BAlSb2 [#156]
functional: DFT-PBEsol
density: 5.033 g/cm³
mean distance to the nearest neighbour: 2.403 Å
lattice constant a: 4.000 Å
lattice constant c: 20.09 Å
mean distance from the B site to its 4 nearest neighbours: 2.373 Å

InAlO3, nanosheet, lattice parameters set to GaAlO3 values
functional: DFT-PBE
remark: without LO-TO splitting
highest zone-center phonon: 661 cm⁻¹

ZrNiSi4 [#13]
functional: DFT-PBEsol
formation energy: -0.38 eV per atom

Y3Sc2InN6 [#8]
functional: PET-OMat-S (machine-learned potential)
formation energy: -1.47 eV per atom

SnGe4Si [#44], under biaxial strain of +2% in the (001) plane, other dimensions fixed
functional: DFT-PBEsol
remark: doubtful
energy relative to the unstrained cell: 8.263 meV/atom

Nd2Mn12P7 [#147]
functional: DFT-PBE
volume: 13.2 Å³ per atom

rutile-type SiO2
functional: r2SCAN+rVV10
calculated band gap: 6.61 eV
measured: optical gap 8.75 eV (single crystal, 290 K, optical absorption threshold)

ordered In0.5Al0.5Sb [#115]
functional: PET-MAD-S 1.6 (machine-learned potential)
remark: without LO-TO splitting
highest zone-center phonon: 308 cm⁻¹

WTi2SiO8 [#6]
functional: DFT-r2SCAN
volume: 10.0 Å³ per atom

Ca4Co3BC4 [C2/m]
functional: DFT-PBE
largest spin moment on one atom: 1.080 μB

Cd3SnS2Se2 [P3m1], on the lattice of Cd3ZnS2Se2
functional: DFT-PBE
calculated smallest direct gap: 1.224 eV

Pb3SnSeTe3 [P4/mmm], -1% uniaxial strain along [110]
functional: DFT-PBEsol
mean transverse strain: 0.044 %

In6GaAlN8 [#156]
functional: GFN1-xTB (tight binding)
bulk modulus: 82 GPa

Hf2TiNb2N5 [R3m]
functional: DFT-r2SCAN
calculated band gap: 0.00 eV

Cu3Au-type PtNi3
functional: revPBE
density of states within about 0.2 eV of the Fermi level: 1.634 states/eV per atom
mean Fermi velocity: 2.538 10⁵ m/s
spin polarisation near the Fermi level: -71.88 %
largest spin moment on one atom: 0.779 μB

WNbCN [P-6m2], on the lattice of HfNbCN
functional: DFT-r2SCAN
density of states within about 0.2 eV of the Fermi level: 0.476 states/eV per atom
mean Fermi velocity: 4.640 10⁵ m/s

CsCl-type RuSi [#221], -1.5% axial strain in the [001] direction
functional: WC
remark: doubtful
density of states within about 0.2 eV of the Fermi level: 0.127 states/eV per atom

PdPtTe2 [#164], +2.4% axial strain in the [1-100] direction
functional: TPSS
density of states within about 0.2 eV of the Fermi level: 0.493 states/eV per atom

BiAlO3 [R3m], at 2.5 GPa
functional: PBEsol+D3(BJ)
calculated smallest direct gap: 2.756 eV

Co3Fe5 [#35], at 12 GPa
functional: DFT-PBEsol
volume: 10.3 Å³ per atom

trigonal Ge2Sb2Te5, under biaxial strain of -2.4% in the (0001) plane, other dimensions fixed
functional: HSE06@PBE
calculated smallest direct gap: 0.458 eV
measured: unstrained Ge2Sb2Te5 (hexagonal, P-3m1): optical gap 0.5 eV

ordered Sc0.5Al0.5N [#164]
functional: DFT (LDA)
calculated band gap: 0.15 eV

SnSi5C2Ge4 [#6], -1% isotropic strain within the (001) plane
functional: DFT-PBEsol
remark: doubtful
density of states within about 0.4 eV of the Fermi level: 0.206 states/eV per atom
energy relative to the unstrained cell: 2.142 meV/atom

tetragonal PbTiO3 [P4mm], +1% biaxial strain in the (110) plane
functional: PET-MAD-S 1.6 (machine-learned potential)
volume: 13.3 Å³ per atom
measured: unstrained PbTiO3 (P4mm): volume 12.68 Å³/atom (298 K, diffraction)

GdOs4Sn6 [#121]
functional: PBE+U
volume: 21.9 Å³ per atom

TaTi4C5 [#139], +0.8% isotropic strain within the (100) plane
functional: DFT-PBE
density of states within about 0.2 eV of the Fermi level: 0.225 states/eV per atom
energy relative to the unstrained cell: 2.290 meV/atom
mean in-plane stress, positive in tension: 4.447 GPa

SrC2N2S2 [#15], under biaxial strain of -3% in the (001) plane, other dimensions fixed
functional: DFT-PBEsol
hole mass (harmonic mean over directions): 1.629 m_e
energy relative to the unstrained cell: 8.806 meV/atom
mean in-plane stress, positive in tension: -2.586 GPa

Rb2AgInF6 [#225], lattice parameters set to Cs2AgInF6 values
functional: HSE06@PBE
calculated band gap: 3.71 eV

NiZnInP [P3m1]
functional: DFT-r2SCAN
remark: doubtful: it includes the strain energy of another functional's geometry
formation energy: -0.15 eV per atom

SrPbZr2O6 [#123], lattice parameters set to SrCaZr2O6 values
functional: DFT-r2SCAN
remark: doubtful
hole mass (harmonic mean over directions): 1.485 m_e

SnPtS4 [#12], +1.5% isotropic strain within the (001) plane
functional: PBE+D3(BJ)
electron effective mass: 0.43 electron masses

Co6Pd [#12], +1.2% isotropic strain within the (001) plane
functional: DFT-PBEsol
volume: 11.2 Å³ per atom